Compound	Space group	Case	Theory	Remark	Result	experiment
caesium silver antimony chloride double perovskite	Fm3̄m, No. 225	-1% biaxial strain in the (110) plane	PET-OMAD-S+D3(BJ) (machine-learned potential)	-	E(ε) − E(0) 0.839 meV atom⁻¹; average in-plane normal stress (+ tensile, − compressive) -0.482 GPa	-
CoF2	P42/mnm	-3.6% biaxial strain in the (001) plane, other dimensions held	r²SCAN+rVV10	-	largest local magnetic moment (spin contribution) 2.726 μB	unstrained CoF2 (P42/mnm): ordered moment = 2.57 μB (for Co, at a low temperature)
CoAuSn₂	P3̄m1, No. 164	-	MACE-MPA-0 (machine-learned potential)	without LO-TO splitting	ω_max(Γ) 197 cm^-1	-
Co₂PtNiSi₄	Pm, No. 6	at 1.5 GPa	PBE	-	near-Fermi-level density of states (DOS, window half-width ≈ 0.2 eV) 0.312 states/eV per atom	-
chromium diselenide	P3̄m1, No. 164	+2% uniaxial strain along [11-20]	rVV10	-	mean atomic volume 21.0 Å³ per atom	-
Al₂TaBiO₈	P2, No. 3	-	PBE0@PBE	-	computed minimum vertical band gap 3.941 eV	-
ordered In₀.₆Ga₀.₄As	R3m, No. 160	-	r2SCAN	doubtful: the gap is so narrow that the bands may be crossed or inverted	computed band gap 0.06 eV	-
Li4PH	I41/a	-	PBE	-	computed band gap 1.19 eV	-
CsGeI2Br	Pmm2	-	SCAN	doubtful: it includes the strain energy of another functional's geometry	energy relative to the Pmmm ordering 11.93 meV atom⁻¹	-
ordered Hf₀.₅Zr₀.₅SiO₄	I4̄m2, No. 119	+0.8% biaxial strain in the (001) plane	PBE	-	lattice parameter along the a axis 6.715 angstrom; cell length c 5.989 angstrom; density ρ 5.582 g/cc; mean NN distance 1.729 angstrom; shortest bond length from Zr to its first coordination sphere 2.169 angstrom; distance from Zr to its farthest first-shell neighbor 2.276 angstrom	-
cubic barium titanium oxide	Pm3̄m, No. 221	-	PBE	-	ν (Hill average) 0.234; polycrystalline longitudinal elastic wave velocity v_l 7.180 km/s; transverse acoustic velocity v_T in polycrystalline form 4.232 km/s; Debye temperature (elastic) 592.8 K	BaTiO3 (P4mm): Poisson's ratio = 0.31 (polycrystal), longitudinal speed of sound = 5.64 km/s, transverse speed of sound = 3160 m/s (298 K, poled ceramic, constant D (piezoelectrically stiffened))
ordered Ca₃P₀.₅As₁.₅	R3̄m, No. 166	-	LDA	-	conduction-band effective mass 0.57 mₑ	-
MoSSe	-	sheet	PBE0@PBE	-	computed minimum vertical band gap 2.712 eV	-
MgSn₅O₆	Pm, No. 6	at 2.5 GPa	r²SCAN+D3(BJ)	-	conduction-band effective mass 0.47 mₑ	-
Pb₃Ge₅	P3m1, No. 156	-	SCAN	doubtful: it includes the strain energy of another functional's geometry	formation energy from the elements 0.22 eV/atom	-
Cd₅Be₂S₇	R3m, No. 160	-	PET-OMat-S (machine-learned potential)	-	compression modulus 58 GPa	-
cubic perovskite KMgF3	Pm-3m	+0.5% biaxial strain in the (110) plane	PBE	-	E(ε) − E(0) 0.122 meV atom⁻¹; average in-plane normal stress (+ tensile, − compressive) 0.697 GPa	-
PtSn₄	Ccce, No. 68	-2% biaxial strain in the (001) plane	PBEsol	-	distance from Sn to its farthest first-shell neighbor 2.981 angstrom; (001) out-of-plane strain 1.300 %	-
Ga₃AlN₃Sb	P3m1, No. 156	-	LDA	-	near-Fermi-level density of states (DOS, window half-width ≈ 0.2 eV) 0.169 states/eV per atom	-
Cs2GeBrI5	I4mm	-	PW91	doubtful: it includes the strain energy of another functional's geometry	formation energy from the elements -0.98 eV/atom	-
MgZnTe2	P3m1	-	PBE	-	mean atomic volume 32.0 Å³ per atom	-
Mo6AlGa	Pm-3	-	PBE	-	formation energy from the elements -0.20 eV/atom	-
InSbTe2	I4/mcm	-	PET-MAD-S 1.6 (machine-learned potential)	without LO-TO splitting	ω_max(Γ) 157 cm^-1	-
wurtzite GaN	P63mc	at 9 GPa	Stillinger-Weber (force field)	-	mean atomic volume 11.0 Å³ per atom	GaN (P63mc) at ambient pressure: volume = 11.52 Å³/atom (diffraction)